First-principles data

In2Ga2AsBi3 in R3m by RPBE → calculated E_gap 0.0 eV
SrHfZn2 in P4/mmm by PBE → calculated E_gap 0.0 eV
hexagonal ordered GaSe0.5S0.5 in P-6m2 by HSE06 → calculated E_gap 2.0 eV
hexagonal MgO3Zn2 in P63mc, +3% biaxial strain in the (10-10) plane, other dimensions held by PBE → calculated E_gap 1.1 eV; vs experiment: MgO3Zn2 (alloy, P63mc): band gap = 3.99 eV (film, optical transmission)
Ge3SiO8 in P2, +3% shear strain between [001] and [010] by PBE+D3(BJ) → calculated E_gap 2.1 eV
monoclinic Cl8NbSb in C2/m, at 0.5 GPa by vdW-DF-cx → calculated E_gap 0.0 eV
Hf3Mo3C2N4 in P3m1, +0.75% biaxial strain in the (11-20) plane by LDA → calculated E_gap 0.0 eV
Li2Pd4BiAsO8 in P4mm by HSE06@PBE → calculated E_gap 1.7 eV
orthorhombic CaCdZn in Ima2 by PBE → calculated E_gap 0.0 eV
Pt3SSe4Te, sheet by HSE06@PBE → calculated E_gap 1.6 eV
diamond cubic Si by HSE06 → calculated E_gap 1.3 eV; vs experiment: band gap = 1.12 eV (diamond cubic, 300 K, absorptance spectroscopy with Tauc analysis)
HfSnS2Se2 in P3m1, +1.5% biaxial strain in the (0001) plane by HSE06@PBE → calculated E_gap 1.4 eV
monoclinic N4NbO4Ta3 in Cm by PBE → calculated E_gap 2.1 eV
Pb2NbSnS6 in P4/mmm by MS2 → calculated E_gap 0.0 eV
cubic BaO3Ti, -2% biaxial strain in the (111) plane by PBE → calculated E_gap 1.7 eV; vs experiment: unstrained BaO3Ti (Pm-3m): band gap = 3.41 eV (thermal gap from high-temperature equilibrium conductivity (above 600 C), conductivity minimum vs PO2)
trigonal Ge2SbScTe5 in P3m1, +2.4% biaxial strain in the (0001) plane by PBE0 → calculated E_gap 1.2 eV
tetragonal O2SiSn2 in I-4m2 by PBE+D3(BJ) → calculated E_gap 0.0 eV
rocksalt CsI by PBEsol → calculated E_gap 3.9 eV; vs experiment: CsI (Pm-3m): band gap = 6.0 eV (approximate, undoped)
TaVO5 in Pm by r2SCAN → calculated E_gap 0.9 eV
monoclinic Cl2N2Pb2Si in C2/m, at 2 GPa by r2SCAN+rVV10 → calculated E_gap 2.7 eV
rhombohedral AlGaO6Zn3 in R3m by PBE → calculated E_gap 1.5 eV
Se4SnZr, sheet, on the lattice of ZrTiSe4 by PBE+SOC → calculated E_gap 0.0 eV
PbGeBiAs in R3m, +0.75% biaxial strain in the (10-10) plane by r2SCAN → calculated E_gap 0.0 eV
hexagonal CNbPV in P-6m2, -2.4% biaxial strain in the (10-10) plane by PBE → calculated E_gap 0.0 eV